alpha-Zn2V2O7 [C2/c], at 3 GPa by r2SCAN => average volume per atom 12.5 Å^3/atom [lab value: Zn2V2O7 (C2/m) at ambient pressure: volume = 12.71 Å³/atom (diffraction)]